Simulation summary

Calculations on Tm2O2(CN2) in P-3m1, #164 with HSE06 (remark: 4f levels left out) yield a calculated E_g^dir of 5.29 eV and a calculated E_g (with SOC) of 5.27 eV.

With r²SCANh, we obtain for LuMoO4 in P2/c, #13 a calculated E_g^dir of 1.43 eV, a calculated E_g (with SOC) of 1.26 eV, a density of 7.99 g/cm3 and an E_hull (compound itself excluded from the hull) of -9 meV/atom.

Calculations on MgZnTeSe in R3m with HSE06 yield a calculated E_g^dir of 2.45 eV, a density of 4.41 g/cm3 and an E_hull (compound itself excluded from the hull) of 26 meV/atom.

Calculations on Cu2ZnSnTe3Se in Cm, #8 with HSE06 yield a calculated E_g^dir of 0.51 eV.

Calculations on hexagonal YGaO3 in P63cm, #185 with HSE06 yield a calculated E_g^dir of 4.82 eV.

With HSE06, we obtain for Dy3CuSiS7 in P63, #173 (remark: 4f levels left out) a calculated E_g^dir of 2.94 eV.

With HSE06, we obtain for CaGa2P2 in P63/mmc, #194 a calculated E_g^dir of 1.65 eV and a calculated E_g (with SOC) of 0.73 eV.

Calculations on Bi3MoO7 in C2, #5 with HSE06 yield a calculated E_g^dir of 2.09 eV, a density of 8.48 g/cm3 and an E_hull (compound itself excluded from the hull) of 71 meV/atom.

Calculations on Ag2HgSnTeS3 in P1 with HSEsol yield a calculated E_g^dir of 0.90 eV, a density of 6.09 g/cm3 and an E_hull (compound itself excluded from the hull) of 27 meV/atom.

Calculations on ordered Ta0.5Nb0.5O2 in I41, #80 with HSE06 yield a calculated E_g^dir of 1.50 eV.

Calculations on lithiowodginite (LiTa3O8) with HSE06 yield a calculated E_g^dir of 5.08 eV.

With HSE06, we obtain for MgNiBr4 in R-3m a calculated E_g^dir of 3.90 eV and a calculated E_g (with SOC) of 3.39 eV.

Calculations on KCuThS3 in Cmcm, #63 with HSE06 yield a calculated E_g^dir of 3.03 eV. In the lab, it shows a band gap of 2.95 eV (optical measurement).

With HSE06, we obtain for nitrate of potash-III a calculated E_g^dir of 5.04 eV.

With r²SCAN+U, we obtain for LaMo2O6 in P21, #4 a calculated E_g^dir of 1.58 eV and a calculated E_g (with SOC) of 1.52 eV.

Calculations on Zn3Zr2O7 in Cmc21, #36 with HSE06 yield a calculated E_g^dir of 4.56 eV and a calculated E_g (with SOC) of 4.56 eV.

With HSE06+D3, we obtain for Nd3AlTe6 in Cmc21 (remark: 4f levels left out) a calculated E_g^dir of 1.53 eV.

With r²SCAN+U, we obtain for MgTi2O2(PO4)2 in P21/c, #14 a calculated E_g^dir of 3.90 eV. In experiments on it, the band gap is 3.37 eV (powder, diffuse reflectance).

With HSE06, we obtain for beta-bismuth orthoniobate a calculated E_g^dir of 3.83 eV and a calculated E_g (with SOC) of 3.66 eV. When it is measured, the optical gap is 3.36 eV (at an unstated temperature, by diffuse reflectance, on a polycrystal) and the band gap is 3.36 eV (powder, diffuse reflectance).

Calculations on Y2W2O9 in P21/c with HSE06 yield a calculated E_g^dir of 4.73 eV, a calculated E_g (with SOC) of 4.72 eV, a density of 7.28 g/cm3 and an E_hull (compound itself excluded from the hull) of 54 meV/atom.

With HSE06, we obtain for silver metasilicate in P212121, #19 a calculated E_g^dir of 2.03 eV.

With HSE06, we obtain for corundum (aluminium oxide) a calculated E_g^dir of 8.16 eV. Experimentally, it has a band gap of 8.8 eV (α, 300 K).

With HSE06, we obtain for InGaAsP in R3m, #160 a calculated E_g^dir of 0.71 eV.

Calculations on Zn4BeS5 in I-4m2, #119 with r²SCAN+rVV10 yield a calculated E_g^dir of 3.10 eV.

Calculations on dirubidium trisulfide in Cmc21, #36 with HSE06 yield a calculated E_g^dir of 2.45 eV.

Calculations on CaMnSnO4 in Pnma, #62 with r²SCAN+U yield a calculated E_g^dir of 0.53 eV and a calculated E_g (with SOC) of 0.53 eV.

Calculations on ScNbNi2Sn2 in R3m with r²SCAN+rVV10 yield a calculated E_g^dir of 1.11 eV.

With HSE06, we obtain for Zn2AlO2N in Pca21, #29 a calculated E_g^dir of 3.07 eV.

With HSE06, we obtain for In2AlN3 in Cmc21, #36 a calculated E_g^dir of 2.06 eV.

Calculations on Sc2SnO5 in Cmc21, #36 with HSE06 yield a calculated E_g^dir of 5.16 eV.

Calculations on Ca3CdS4 in P-43m, #215 with HSE06 yield a calculated E_g^dir of 3.70 eV.

Calculations on cobalt arsenic sulfide in Pmn21, #31 with r²SCAN yield a calculated E_g^dir of 1.07 eV.